Crystal & Space group & measured & Functional & Remark & Formation energy [eV/atom] \\
\hline
MgRuIrSn & #216 & - & HSE06 & - & -0.47 \\
SrCu$_{2}$Se$_{4}$ & #88 & - & PET-OMat-S (machine-learned potential) & - & -0.59 \\
Cu$_{2}$CdSiSe$_{4}$ & #40 & - & SCAN+rVV10 & doubtful: it includes the strain energy of another functional's geometry & -0.29 \\
Cu$_{2}$HgGeSe$_{2}$Te$_{2}$ & #5 & - & PET-MAD-S 1.6 (machine-learned potential) & - & -0.21 \\
Zn$_{3}$N$_{2}$ & #164 & Zn3N2 (Ia-3): formation enthalpy = -43.5 kJ/mol (powder, high-temperature oxide melt drop solution calorimetry) & HSE06 & doubtful: it includes the strain energy of another functional's geometry & 0.24 \\
InScS2 & P2 & - & r2SCAN & doubtful: it includes the strain energy of another functional's geometry & -1.26 \\
Ga$_{5}$Al$_{2}$As$_{4}$Sb$_{3}$ & #160 & - & r2SCAN & - & -0.35 \\
Ba$_{3}$Nb$_{2}$ZrO$_{9}$ & #164 & - & vdW-DF-cx & doubtful: it includes the strain energy of another functional's geometry & -3.41 \\